Crystal & Space group & Method & Remark & Formation energy [eV per atom] & lab value \\
\hline
Br$_6$CoPt & R$\bar{3}$ & r2SCAN & - & -0.52 & - \\
Sc3ZnGa2 & P4/mmm & PET-OMat-S (machine-learned potential) & - & -0.53 & - \\
C$_6$Si$_5$Ti & P3m1 & rev-vdW-DF2 & doubtful: it includes the strain energy of another functional's geometry & -0.23 & - \\
Heusler Co$_2$FeGe & - & LDA & - & -0.18 & formation enthalpy -46.39 kJ/mol (powder, 298 K, high-temperature direct synthesis calorimetry) \\
Br$_4$Cl$_2$InSr$_2$Tl & Pm & PET-OMAD-S (machine-learned potential) & - & -1.74 & - \\
BiNi$_4$P$_3$Te$_4$ & P3m1 & rVV10 & - & -0.07 & - \\
CClLa$_2$ & R$\bar{3}$m & HSE06 & - & -1.17 & - \\
C$_2$HfSc & P6$_3$/mmc & LDA & - & -0.63 & - \\
Al$_2$PdPt & P4/mmm & LDA & doubtful: it includes the strain energy of another functional's geometry & -0.92 & - \\
C$_2$GeHf$_4$S & P$\bar{6}$m2 & rev-vdW-DF2 & - & -1.24 & - \\
AlIr$_2$Si & Fm$\bar{3}$m & r2SCAN+rVV10 & - & -0.57 & - \\
LaAu2In2 & I4/mmm & vdW-DF3-opt2 & - & -0.60 & - \\
B$_4$Hf$_3$Ti & Pmm2 & r2SCAN & - & -0.79 & - \\
MnMo$_2$S$_2$Se$_4$ & P3m1 & r2SCAN & not the ground state; doubtful: it includes the strain energy of another functional's geometry & -0.68 & - \\
Cu$_5$PdTi$_2$ & I4/mmm & HSE06 & doubtful & -0.01 & - \\
TlGaPBi & Cc & r2SCAN & - & -0.01 & - \\
NaBC & P63/mmc & RPA@r2SCAN & - & -0.14 & - \\
Sr2Nb2O7 & C2/m & r2SCAN & - & -3.18 & - \\
BiHS$_2$ & C2/m & HSE06+D3(BJ) & - & -0.34 & - \\
Hf3TiSe8 & P1 & MS0 & - & -1.18 & - \\
Mg4RhAg & P4/mmm & LDA & - & -0.29 & - \\
Hg$_4$MgTe$_5$ & I$\bar{4}$m2 & MS-B86bl & doubtful: it includes the strain energy of another functional's geometry & -0.35 & - \\
AgBr$_6$Ti & P$\bar{1}$ & r2SCAN & - & -1.02 & - \\
Mo4GaGeC2 & P-6m2 & rSCAN & doubtful: it includes the strain energy of another functional's geometry & -0.16 & - \\
As$_2$Ga$_4$NP & R3m & HSE06 & - & -0.24 & - \\
CdPb$_4$S$_6$Sn & P$\bar{3}$m1 & PBEsol & - & -0.54 & - \\
LiNaO$_3$Sn & C2 & MS0 & doubtful: it includes the strain energy of another functional's geometry & -1.86 & - \\
GeLi$_2$MgSe$_4$ & I$\bar{4}$ & HSE06 & - & -1.04 & - \\
Au3As & Pm-3m & r2SCAN+SOC & - & 0.44 & - \\
AlCV$_2$ & R$\bar{3}$m & RPA@r2SCAN & - & -0.45 & AlCV2 (P63/mmc): formation enthalpy -188 kJ/mol (give or take 0.037, at 298 K, from a reaction's equilibrium temperature) \\
Hf4Te3Se & C2 & PBEsol & - & -0.82 & - \\
AlBTe$_4$Zn & I$\bar{4}$ & r2SCAN & - & -0.25 & - \\